| Formula | Space group | Case | Theory | Result | experiment |
|---|---|---|---|---|---|
| PdCoHf<sub>2</sub> | Amm2 | - | DFT (r2SCAN) | calculated energy gap 0.00 eV | - |
| PdNiCo<sub>8</sub> | Pmmm | m/n superlattice, m = 1, n = 1 | DFT (r2SCAN) | calculated energy gap 0.00 eV | - |
| Al<sub>3</sub>Pt<sub>2</sub> | P-3m1 | - | RPA@r2SCAN | E<sub>form</sub> -1.03 eV per atom | formation enthalpy = -475 kJ/mol (quoted from the de Boer and Pretorius compilations) |
| Al<sub>2</sub>YLaO<sub>6</sub> | P4/mmm | m/n superlattice, m = 1, n = 1 | SevenNet-l3i5 (machine-learned potential) | isotropic shear modulus μ (Hill approximation) 115.0 GPa; Hill Young's modulus E<sub>H</sub> 289.2 GPa; isotropic Poisson ratio (VRH) 0.257; longitudinal acoustic velocity (polycrystalline average) 7.745 km/s; transverse elastic wave velocity in the polycrystal 4.428 km/s; θ<sub>D</sub>^el 664.9 K | - |
| IrSrO<sub>3</sub> | Cmcm | - | DFT (PBEsol) | DOS within ~0.4 eV of E<sub>F</sub> 0.485 states/eV per atom; spin polarization ratio near the Fermi energy -0.77 %; highest spin magnetic moment among all atomic sites 0.055 Bohr magnetons | - |
| ordered Ta<sub>3</sub>Al<sub>0.5</sub>Ga<sub>0.5</sub> | Amm2 | m/n superlattice, m = 1, n = 1 | rSCAN | E<sub>form</sub> -0.18 eV per atom | - |
| PtSn4-type Sn<sub>4</sub>Ir | - | - | DFT (PBEsol) | atomic volume 22.8 Å3/atom | Sn4Ir (I41/acd): volume = 22.66 Å³/atom (diffraction) |
| AgPtIr<sub>2</sub>W<sub>4</sub> | Pmm2 | - | DFT (PBEsol) | atomic volume 15.0 Å3/atom | - |
| GaAuCuLaGe | Imm2 | m/n superlattice, m = 1, n = 1 | DFT (r2SCAN) | DOS within ~0.4 eV of E<sub>F</sub> 0.353 states/eV per atom | - |
| BaSrNi2S6 | P-6m2 | 1 + 1 superlattice | DFT (PBEsol) | highest Gamma-point phonon wavenumber of the calculated cell 359.9 cm⁻¹ | - |
| Hg<sub>3</sub>Cd<sub>3</sub>S<sub>4</sub>Se<sub>2</sub> | P1 | m/n superlattice, m = 1, n = 1 | Stillinger-Weber (force field) | θ<sub>D</sub>^el 238.2 K | - |
| ScGaGeTe | P21/m | 2 + 2 superlattice | DFT (PBEsol) | E<sub>form</sub> -0.48 eV per atom | - |
| IrGaSi | P2/c | 2 + 2 superlattice | DFT (r2SCAN) | atomic volume 15.4 Å3/atom | - |
| Zr2TiSnS2Se6 | Cm | 1 + 1 superlattice | HSE06+D3(BJ) | atomic volume 22.8 Å3/atom | - |
| ordered Mg<sub>0.5</sub>Zn<sub>0.5</sub>O | P4/nmm | m/n superlattice, m = 2, n = 2 | DFT (r2SCAN) | atomic volume 9.5 Å3/atom | - |
| tetragonal YNbO4 | I41/a | - | hybrid DFT (HSE06) | photon energy at which the absorption coefficient reaches 10 μm⁻¹ 5.841 eV; spectral reflectance at 589 nm 12.71 %; RI at 589 nm 2.108; extinction coefficient κ (λ = 589 nm) 0.000; RI at 193 nm 2.962; extinction coefficient κ (λ = 193 nm) 0.821 | - |
| ordered Mo<sub>0.5</sub>W<sub>0.5</sub> | P4/mmm | m/n superlattice, m = 3, n = 3 | PET-OMAD-S (machine-learned potential) | isotropic shear modulus μ (Hill approximation) 106.1 GPa; Hill Young's modulus E<sub>H</sub> 282.4 GPa; isotropic Poisson ratio (VRH) 0.330; longitudinal acoustic velocity (polycrystalline average) 5.292 km/s; transverse elastic wave velocity in the polycrystal 2.663 km/s; θ<sub>D</sub>^el 356.4 K | - |
| CoScBC | Pmm2 | m/n superlattice, m = 3, n = 3 | DFT (r2SCAN) | DOS within ~0.4 eV of E<sub>F</sub> 0.509 states/eV per atom | - |
| cubic perovskite NbBaO<sub>3</sub> | Pm-3m | - | MACE-MPA-0 (machine-learned potential) | atomic volume 14.3 Å3/atom | volume = 13.18 Å³/atom (diffraction) |
| monoclinic Mg3ZnSeSTe2 | Pm | superlattice period 2 + 2 | DFT (PBEsol) | calculated energy gap 1.34 eV | - |
| NiAu<sub>2</sub>Li<sub>2</sub> | P4/mmm | m/n superlattice, m = 1, n = 1 | DFT (PBEsol) | atomic volume 13.8 Å3/atom | - |
| TaSeS | R3m | m/n superlattice, m = 2, n = 2 | r2SCAN-L | calculated energy gap 0.00 eV | TaSeS (phase not stated): band gap = 0 eV (a metal, no gap) |
| Cu<sub>6</sub>PtNi | I4mm | m/n superlattice, m = 1, n = 1 | DFT-LDA | DOS within ~0.4 eV of E<sub>F</sub> 0.423 states/eV per atom | - |
| MnCuNaTeSe | P3m1 | m/n superlattice, m = 2, n = 2 | DFT (PBEsol) | highest spin magnetic moment among all atomic sites 4.118 Bohr magnetons | - |